We ran hybrid DFT (HSE06) on Sc₂Ru₃Ir (R3̄m) and found that its computed energy band gap is 0.00 eV. When SnV₃CGe₃ (P3m1) (on the lattice of SnSi3CGe3) is calculated with hybrid DFT (HSE06), the computed energy band gap is 0.00 eV. We ran DFT (r2SCAN) on ScSb₂S₄Br (C2/m) and found that its computed energy band gap is 1.55 eV. When PtNiSi (P3m1) (+2.4% uniaxial strain along [1-100]) is calculated with DFT (PBEsol), the computed energy band gap is 0.00 eV. As measured, unstrained PtNiSi (P-62m) has a band gap of 0 eV (metallic, no gap). We ran DFT (PBEsol) on Ti₂NiPdGa₂ (P6̄m2) (at 12 GPa) and found that its computed energy band gap is 0.00 eV. We ran hybrid DFT (HSE06) on TaRhAu₂ (P4/mmm) and found that its computed energy band gap is 0.00 eV. We ran hybrid DFT (HSE06) on PdAuIn₂ (P3̄m1) (+3% biaxial strain in the (0001) plane) and found that its computed energy band gap is 0.00 eV. When In2Ga4AlP7 (Imm2) (+2% uniaxial strain along [100]) is calculated with hybrid DFT (HSE06), the computed energy band gap is 1.86 eV. When LuLaN2 (R-3m) is calculated with hybrid DFT (HSE06), the computed energy band gap is 0.86 eV. We ran evGW0@r2SCAN on InGa2BP4 (R3m) (+1% biaxial strain in the (0001) plane) and found that its computed energy band gap is 0.92 eV. When GeZr₂TiO₈ (Cmm2) is calculated with B3PW91, the computed energy band gap is 4.12 eV. When ordered BaS₀.₅Te₀.₅ (R3̄m) is calculated with hybrid DFT (HSE06), the computed energy band gap is 2.26 eV. We ran evGW0@PBEsol on In₂Ga₄PAs₅ (Pmm2) (-2.4% uniaxial strain along [001]) and found that its computed energy band gap is 0.96 eV. When F (I4/m) is calculated with HISS, the computed energy band gap is 8.11 eV. We ran DFT (r2SCAN) on Ra2SeF2 (I4/mmm) and found that its computed energy band gap is 3.28 eV. When hafnium monosulfide (HfS) (I4₁md) (-3% biaxial strain in the (001) plane, other dimensions held) is calculated with WC, the computed energy band gap is 0.00 eV. We ran DD-PBE0 on SiS2 (P42/nmc) and found that its computed energy band gap is 2.89 eV. When TiTa₂Ge₆ (C222) is calculated with HSE03, the computed energy band gap is 0.00 eV. When Mo₃C₂ (C2/m) is calculated with HISS+SOC, the computed energy band gap is 0.00 eV. In experiments on Mo3C2 (complex hexagonal, P63/mmc), the band gap is 0 eV (a metal, no gap). We ran hybrid DFT (HSE06) on RhCu2Al3 (Cmmm) and found that its computed energy band gap is 0.00 eV. When CuSc₂InN (P4/mmm) is calculated with hybrid DFT (HSE06), the computed energy band gap is 0.00 eV. We ran sX-LDA on Ba₂SrCaS₄ (P2/m) (+1.5% uniaxial strain along [100]) and found that its computed energy band gap is 2.54 eV. When BeZnSe₂ (R3m) is calculated with r2SCAN+D3(BJ)-ATM+SOC, the computed energy band gap is 2.73 eV. When Ba₂LaRuO₆ (R3̄) (-1.5% biaxial strain in the (0001) plane) is calculated with evGW0@r2SCAN (remark: not the ground state), the computed energy band gap is 2.10 eV. When MgPdCuSi (F4̄3m) is calculated with HSEsol, the computed energy band gap is 0.00 eV. We ran OFR2 on AuIn3P2Se2 (P-4m2) and found that its computed energy band gap is 0.00 eV. When LaScAl₂ (P4/mmm) is calculated with hybrid DFT (HSE06), the computed energy band gap is 0.00 eV. We ran HSE12 on Cd₃Hg₃Se₂TeS₃ (Cm) and found that its computed energy band gap is 0.76 eV. We ran HSE12 on YPd2Al (P63/mmc) (at 3 GPa) and found that its computed energy band gap is 0.00 eV. When ordered Sc₀.₇₅Al₀.₂₅N (I4/mmm) (at 10 GPa) is calculated with hybrid DFT (HSE06), the computed energy band gap is 1.32 eV. When zirconium(IV) nitride (Zr₃N₄) (R3̄m) (+0.8% biaxial strain in the (0001) plane) is calculated with GW (G₀W₀@HSE06), the computed energy band gap is 1.77 eV. As measured, unstrained Zr3N4 (cubic (c-Zr3N4), I-43d) has a band gap of 1.6 eV. When Fe₃Pt₆Mn₂Ni (C2/m) is calculated with HISS (remark: not the ground state; doubtful: the cell isn't fully relaxed), the computed energy band gap is 0.00 eV.